Computed values

When Zn4S3Se (space group P3m1) is calculated with SevenNet-l3i5 (machine-learned potential), the volume is 21.1 Å³ per atom.

We ran DFT-LDA on Sn2SbTaO6 (space group Pmm2, No. 25) and found that its volume is 15.1 Å³ per atom.

When NiAuIn (space group P63/mmc) is calculated with DFT (PBE), the volume is 17.3 Å³ per atom.

We ran PBE+D3(BJ) on WMo3S8 (space group Pmm2, No. 25) ((010)-plane biaxial strain: +1.2%) and found that its volume is 17.6 Å³ per atom.

We ran PET-OMat-S (machine-learned potential) on AuAlSe2 (space group R3m, No. 160) and found that its volume is 26.7 Å³ per atom.

We ran DFT (PBEsol) on BaPbZr2O6 (space group P4mm, No. 99) and found that its volume is 14.5 Å³ per atom.

We ran PET-OMAD-S (machine-learned potential) on TiVGe2Si2 (space group F222, No. 22) (uniaxial strain ∥ [100]: -0.8%) and found that its volume is 13.9 Å³ per atom.

We ran PET-OMAD-S (machine-learned potential) on TiCoGa5 (space group P4/mmm, No. 123) (uniaxial strain ∥ [001]: -2%) and found that its volume is 14.7 Å³ per atom.

We ran PET-OMat-S (machine-learned potential) on YPt2Si2 (space group P4/nmm, No. 129) and found that its volume is 17.4 Å³ per atom.

We ran r2SCAN meta-GGA on BaSrTi2O6 (space group Fm-3m, No. 225) (uniaxial strain ∥ [110]: +1%) and found that its volume is 12.5 Å³ per atom.

We ran DFT (PBEsol) on SiC (space group P3m1) and found that its volume is 10.3 Å³ per atom. Measurements on SiC (R3m) find a volume of 10.33 Å³/atom (diffraction).

We ran DFT (PBE) on NaAgCl2 (space group P4/mmm) and found that its volume is 22.4 Å³ per atom.